DFT results

r²SCAN+rVV10 gives triclinic Mo3CuSe4 (P-1, no. 2) a total magnetic moment per atom of 0.00 Bohr magnetons per atom.
DFT-PBE predicts that triclinic NiRbF4 (P-1, no. 2) has a formation energy of -2.01 eV atom⁻¹.
DFT (r2SCAN) gives ThGa2 (I41/amd) a cell volume per atom of 22.2 Å³/atom. Experiment gives it a volume of 22.10 Å³/atom (diffraction).
r²SCAN+U, with Eu²⁺ and U = 5 eV gives trigonal EuB2O3F2 (P31m, no. 157) a position of the lowest unoccupied 4f level (r2SCAN+U) of 13.9 eV and a top of the occupied 4f states (r2SCAN+U) of 2.9 eV.
G0W0 from r²SCAN predicts that cubic K2LiAlF6 (Fm-3m) (start: r²SCAN) has a minimum over k of Ec(k) − Ev(k) in r2SCAN-based G0W0 of 13.00 eV and a r2SCAN-based G0W0 direct–fundamental gap difference of 0.00 eV.
r²SCAN+rVV10 predicts that orthorhombic TiMnO4 (Cmmm, no. 65) has a total magnetic moment per atom of 0.00 Bohr magnetons per atom.
r²SCAN+rVV10 predicts that monoclinic P2O5 (P21, no. 4) has a theoretical density of 2.51 g/cm^3 and a cohesive energy of 5.15 eV atom⁻¹. As measured, P2O5 (amorphous) has a density of 2.37 g/cm³. As measured, P4O10 (phase not stated) has a cohesive energy of 6734.3 kJ/mol (enthalpy of atomisation at 298 K).
BEEF-vdW gives CrB-type NbB a cell volume per atom of 11.5 Å³/atom. Experiment gives NbB (Cmcm) a volume of 11.39 Å³/atom (diffraction).
DFT-PBE predicts that hexagonal Ta3C2N (P63/mmc, no. 194) has a total magnetic moment per atom of 0.00 Bohr magnetons per atom.
r²SCAN+U predicts that orthorhombic CoAgF3 (Imma, no. 74) has a computed minimum direct energy gap of 1.96 eV.
r²SCAN+U predicts that tetragonal TiNiLi2O4 (I4/mmm, no. 139) has a site magnetic moment (max.) of 1.66 Bohr magnetons, a magnetic polarization J of 0.00 T and a min(E_non-FM) − EFM of -101.6 meV per magnetic atom.
r²SCAN+U predicts that rhombohedral WCrF6 (R-3, no. 148) has a site magnetic moment (max.) of 2.36 Bohr magnetons, a magnetic polarization J of 0.00 T and a min(E_non-FM) − EFM of -3.6 meV per magnetic atom.
DFT-PBE predicts that cubic Mn2CsF6 (Fd-3m, no. 227) has a theoretical density of 3.85 g/cm^3, a formation energy ΔEcp relative to the most competing phases of -29 meV/atom, a cohesive energy of 4.29 eV atom⁻¹ and a DOS(EF) of 0.20 per eV per atom.
rev-vdW-DF2 predicts that trigonal Ti2PTe2 (P-3m1, no. 164) has a formation energy of -0.94 eV atom⁻¹.
hybrid DFT (HSE06) predicts that orthorhombic ordered CsTe0.5Se0.5 (Imm2, no. 44) has a computed minimum direct energy gap of 2.24 eV.
DFT (r2SCAN) gives trigonal VNb2O4 (P-3m1, no. 164) a total magnetic moment per atom of 0.00 Bohr magnetons per atom.